Within hybrid DFT (HSE06), Pb4SnSe4Te (Cm) is found to have a calculated largest energy gap near the Fermi level of 0.690 eV and a calculated HOMO-LUMO gap of 0.690 eV. In experiments on Pb4SnSe4Te (alloy, Fm-3m), the band gap is 0.14 eV (300 K, handbook value).
Within DD-RSH-CAM, MgAl2O4 spinel is found to have a calculated largest energy gap near the Fermi level of 9.470 eV and a calculated HOMO-LUMO gap of 9.470 eV.
The point defect In_Zn (site 4 of 4) in Mg4Zn4S5Se3 (P3m1) (1 in 12) was studied in hybrid DFT (HSE06) (remark: doubtful: a missing or small moment may come from starting with too little spin, or none), where its calculated largest energy gap near the Fermi level equals 2.396 eV, its calculated HOMO-LUMO gap equals 0.000 eV, its cell spin magnetic moment equals 0.000 μ_B and its highest spin magnetic moment among all atomic sites equals 0.000 μ_B.
The point defect F_O (2-fold site) in CaP2O4H4 (C2/c) (1 in 16) was studied in HSE06+D3(BJ), where its calculated largest energy gap near the Fermi level equals 3.105 eV, its calculated HOMO-LUMO gap equals 2.720 eV, its cell spin magnetic moment equals 1 μ_B and its highest spin magnetic moment among all atomic sites equals 0.099 μ_B.
Nb substituting for V in ScAgV2O7 (C2) (1 in 6) was studied in DD-RSH-CAM, where its calculated largest energy gap near the Fermi level equals 5.172 eV and its calculated HOMO-LUMO gap equals 5.172 eV.
Within r2SCAN50, Ge substituting for O in O1-NiO2 (P-3m1) (1 in 18) is found to have a calculated largest energy gap near the Fermi level of 4.484 eV and a calculated HOMO-LUMO gap of 4.484 eV.
LiNbIrAl (F-43m) was studied in hybrid DFT (HSE06), where its calculated largest energy gap near the Fermi level equals 0.642 eV and its calculated HOMO-LUMO gap equals 0.642 eV.
Within GW (G₀W₀@r2SCAN), P substituting for N in MgHN (Ama2) (1 in 16) is found to have a calculated largest energy gap near the Fermi level of 4.164 eV and a calculated HOMO-LUMO gap of 4.164 eV.
Within hybrid DFT (HSE06), Sb substituting for P in BaAu2P4 (Fddd) (1 in 16) is found to have a calculated largest energy gap near the Fermi level of 0.737 eV and a calculated HOMO-LUMO gap of 0.737 eV.
The point defect V_O⁰ in La4Cu4O4SSe3 (P4mm) (32-atom cell) was studied in hybrid DFT (HSE06), where its calculated largest energy gap near the Fermi level equals 1.385 eV and its calculated HOMO-LUMO gap equals 1.030 eV.
Within DD-r2SCANH, the point defect P_Ge⁰ in PbGeP2O8 (C2/c) (48-atom cell) is found to have a calculated largest energy gap near the Fermi level of 3.835 eV, a calculated HOMO-LUMO gap of 2.984 eV, a cell spin magnetic moment of 1 μ_B and a highest spin magnetic moment among all atomic sites of 0.317 μ_B.
Fe3Al2Si3 (P-1) was studied in HSE12, where its calculated largest energy gap near the Fermi level equals 1.384 eV and its calculated HOMO-LUMO gap equals 1.384 eV. Experiment gives it a band gap of 0.18 eV (polycrystal, Arrhenius plot of resistivity).
Within HISS, the point defect Fe_Mn (site 1 of 2) in ZnMnSiO5 (P-1) (1 in 4) (remark: not the ground state) is found to have a calculated largest energy gap near the Fermi level of 3.002 eV, a calculated HOMO-LUMO gap of 3.002 eV, a cell spin magnetic moment of 13 μ_B and a highest spin magnetic moment among all atomic sites of 3.435 μ_B.
Ga2SiO5 (Cmcm) was studied in GW (G₀W₀@r2SCAN), where its calculated largest energy gap near the Fermi level equals 5.667 eV and its calculated HOMO-LUMO gap equals 5.667 eV.
The point defect Cd_Lu in zircon-type LuVO4 (I4_1/amd) (1 in 8) was studied in hybrid DFT (HSE06) (remark: doubtful: the run may have ended in a false, metastable or unconverged electronic or spin state), where its calculated largest energy gap near the Fermi level equals 4.270 eV, its calculated HOMO-LUMO gap equals 0.000 eV and its highest spin magnetic moment among all atomic sites equals 0.175 μ_B. Measurements on undoped LuVO4 (I41/amd) find a band gap of 3.76 eV (optical absorption).
Within HISS, the point defect Sb_N (site 1 of 2) in Al6N2P3As (Cm) (1 in 6) is found to have a calculated largest energy gap near the Fermi level of 1.375 eV and a calculated HOMO-LUMO gap of 1.375 eV.
Within hybrid DFT (HSE06), GaAl2BAs4 (R3m) is found to have a calculated largest energy gap near the Fermi level of 0.949 eV and a calculated HOMO-LUMO gap of 0.949 eV.
Within r2SCAN+D3(BJ), the point defect V_Mg⁰ (site 2 of 3) in Mg3S2Se (Cc) (72-atom cell) is found to have a calculated largest energy gap near the Fermi level of 3.048 eV and a calculated HOMO-LUMO gap of 0.000 eV.
Within TASK, the point defect V_F⁰ in KBrF4 (I4/mcm) (24-atom cell) is found to have a calculated largest energy gap near the Fermi level of 2.333 eV and a calculated HOMO-LUMO gap of 1.542 eV.
The point defect V_Se⁰ (4-fold site) in Bi2Se3 (P-1) (30-atom cell) was studied in B3PW91, where its calculated largest energy gap near the Fermi level equals 1.496 eV and its calculated HOMO-LUMO gap equals 1.496 eV. When undoped Bi2Se3 (tetradymite type, R-3m) is measured, the band gap is 0.28 eV.
The point defect Sc_Y in B1 YN (1 in 16) was studied in hybrid DFT (HSE06), where its calculated largest energy gap near the Fermi level equals 1.102 eV and its calculated HOMO-LUMO gap equals 1.102 eV. In the lab, undoped YN (Fm-3m) shows a band gap of 1.5 eV.
Na2AuSb (Cmcm) was studied in HLE16, where its calculated largest energy gap near the Fermi level equals 1.363 eV and its calculated HOMO-LUMO gap equals 1.363 eV.
The point defect S_O in RaBiO2I (C2/c) (1 in 12) was studied in DFT-PBEsol, where its calculated largest energy gap near the Fermi level equals 2.665 eV and its calculated HOMO-LUMO gap equals 2.665 eV.
Within HSE12, chalcopyrite ZnSnP2 (I-42d) is found to have a calculated largest energy gap near the Fermi level of 1.999 eV and a calculated HOMO-LUMO gap of 1.999 eV. In the lab, it shows a band gap of 1.45 eV (chalcopyrite).